wurtzite-derived BeSiN₂ by rev-vdW-DF2 -> modulus of elasticity in shear (isotropic) 176 GPa, isotropic modulus of elasticity E 419 GPa, polycrystalline Poisson's ratio ν 0.189, elastic stiffness constant C11 498 GPa, elastic stiffness constant C12 120 GPa, elastic stiffness constant C13 76.0 GPa
MnAl₂O₄ spinel by r²SCANh -> modulus of elasticity in shear (isotropic) 85.4 GPa, isotropic modulus of elasticity E 225 GPa, polycrystalline Poisson's ratio ν 0.318, elastic stiffness constant C11 283 GPa, elastic stiffness constant C12 168 GPa, elastic stiffness constant C13 168 GPa [measured: shear modulus = 88.7 GPa (single crystal, Brillouin scattering), C11 = 271.3 GPa (single crystal, Brillouin scattering), C12 = 164.8 GPa (single crystal, Brillouin scattering)]
hcp Tc by OFR2 -> modulus of elasticity in shear (isotropic) 140 GPa, isotropic modulus of elasticity E 367 GPa, polycrystalline Poisson's ratio ν 0.310, elastic stiffness constant C11 518 GPa, elastic stiffness constant C12 251 GPa, elastic stiffness constant C13 195 GPa [measured: shear modulus = 122 GPa (hcp, polycrystal, 298 K), Young's modulus = 318 GPa (hcp, polycrystal, 298 K), Poisson's ratio = 0.31 (hcp)]
chalcopyrite CuGaSe2 [I-42d] by PBE0 -> modulus of elasticity in shear (isotropic) 31.5 GPa, isotropic modulus of elasticity E 81.6 GPa, polycrystalline Poisson's ratio ν 0.295, elastic stiffness constant C11 92.1 GPa, elastic stiffness constant C12 51.7 GPa, elastic stiffness constant C13 53.7 GPa
rock-salt TmTe, valence configuration includes 4f by DFT (PBEsol) -> modulus of elasticity in shear (isotropic) 31.9 GPa, isotropic modulus of elasticity E 77.7 GPa, polycrystalline Poisson's ratio ν 0.218, elastic stiffness constant C11 126 GPa, elastic stiffness constant C12 5.6 GPa, elastic stiffness constant C13 5.6 GPa [measured: C11 = 102 GPa, C12 = 6 GPa]
rhombohedral B4C [R-3m] by DFT (PBEsol) -> modulus of elasticity in shear (isotropic) 172 GPa, isotropic modulus of elasticity E 415 GPa, polycrystalline Poisson's ratio ν 0.204, elastic stiffness constant C11 503 GPa, elastic stiffness constant C12 126 GPa, elastic stiffness constant C13 79.2 GPa [measured: shear modulus = 197.2 GPa (ceramic, ultrasonic velocities), Young's modulus = 450 GPa (technical ceramic), Poisson's ratio = 0.207 (B4C type)]
filled skutterudite CeFe₄P₁₂ [Im3̄, #204] by BLYP -> modulus of elasticity in shear (isotropic) 116 GPa, isotropic modulus of elasticity E 268 GPa, polycrystalline Poisson's ratio ν 0.154, elastic stiffness constant C11 290 GPa, elastic stiffness constant C12 48.3 GPa, elastic stiffness constant C13 48.3 GPa
L12 ZrRh₃ by r2SCAN meta-GGA -> modulus of elasticity in shear (isotropic) 120 GPa, isotropic modulus of elasticity E 307 GPa, elastic stiffness constant C11 344 GPa, elastic stiffness constant C12 172 GPa, elastic stiffness constant C13 172 GPa, elastic stiffness constant C33 344 GPa
forsterite (Mg₂SiO₄) by HSE06 hybrid DFT -> modulus of elasticity in shear (isotropic) 81.3 GPa, isotropic modulus of elasticity E 202 GPa, polycrystalline Poisson's ratio ν 0.241, elastic stiffness constant C11 202 GPa, elastic stiffness constant C12 72.8 GPa, elastic stiffness constant C13 67.4 GPa [measured: shear modulus = 81 GPa (α (olivine), 300 K), Young's modulus = 198 GPa (296 K, from the bulk modulus and Poisson's ratio measured by Chung), Poisson's ratio = 0.238 (300 K, isotropic average from elastic moduli)]
rutile FeF2 [P42/mnm] by r²SCAN+D3 (remark: D3 may have made this false) -> modulus of elasticity in shear (isotropic) 34.8 GPa, isotropic modulus of elasticity E 94.8 GPa, polycrystalline Poisson's ratio ν 0.361, elastic stiffness constant C11 128 GPa, elastic stiffness constant C12 103 GPa, elastic stiffness constant C13 97.7 GPa [measured: C11 = 126.5 GPa (1.5 K), C12 = 98.7 GPa (at 1.5 K), C13 = 93.04 GPa (1.5 K)]
Cd1 Sb1 [Pbca, #61] by BEEF-vdW -> modulus of elasticity in shear (isotropic) 16.1 GPa, isotropic modulus of elasticity E 41.8 GPa, polycrystalline Poisson's ratio ν 0.298, elastic stiffness constant C11 46.3 GPa, elastic stiffness constant C12 26.5 GPa, elastic stiffness constant C13 22.4 GPa
magnesite (MgCO₃) by vdW-DF3-opt2 -> modulus of elasticity in shear (isotropic) 68.6 GPa, isotropic modulus of elasticity E 171 GPa, polycrystalline Poisson's ratio ν 0.246, elastic stiffness constant C11 258 GPa, elastic stiffness constant C12 73.5 GPa, elastic stiffness constant C13 58.2 GPa [measured: shear modulus = 68 GPa (magnesite, single crystal, 298 K, isotropic average), Young's modulus = 169.7 GPa (magnesite), Poisson's ratio = 0.247 (magnesite), C11 = 259 GPa (magnesite, 298 K), C12 = 75.6 GPa (ultrasonic), C13 = 58.8 GPa (magnesite, 298 K)]